{"compound": "Ag3Al5", "space_group": "Pmmm", "system": "on the lattice of Ag3Sn5", "method": "GGA-PBEsol", "density of states within about 0.2 eV of the Fermi energy [states/eV per atom]": 0.447}
{"compound": "Ag1 Pt1 Ru6", "space_group": "P4/mmm", "system": "at the lattice parameters of PtAgCu6", "method": "BEEF-vdW", "density of states within about 0.2 eV of the Fermi energy [states/eV per atom]": 1.265}
{"compound": "Co3 Si1 Zn2", "space_group": "P-3m1", "method": "r2SCAN meta-GGA", "density of states within about 0.2 eV of the Fermi energy [states/eV per atom]": 0.354}
{"compound": "Ba2 Cd1 Zn1", "space_group": "Imm2", "method": "r2SCAN meta-GGA", "remark": "doubtful", "density of states within about 0.2 eV of the Fermi energy [states/eV per atom]": 0.910}
{"compound": "hexagonal FeGe", "space_group": "P6/mmm", "method": "HSEsol", "density of states within about 0.2 eV of the Fermi energy [states/eV per atom]": 0.316, "spin polarisation near the Fermi level [%]": -10.17, "maximum spin magnetic moment on a single atom [μB]": 2.812, "observed": "ordered moment 1.7 μB (for Fe, roughly)"}
{"compound": "Al3 La2 Ni4 Si1", "space_group": "P-4m2", "method": "HSE06 hybrid DFT", "density of states within about 0.2 eV of the Fermi energy [states/eV per atom]": 0.550}
{"compound": "Nb8 Re1", "space_group": "I4/mmm", "method": "HISS", "density of states within about 0.2 eV of the Fermi energy [states/eV per atom]": 0.946}
{"compound": "CrRu5Si4", "space_group": "P4/mmm", "method": "r2SCAN+rVV10", "remark": "not the ground state", "density of states within about 0.2 eV of the Fermi energy [states/eV per atom]": 0.265, "maximum spin magnetic moment on a single atom [μB]": 2.591}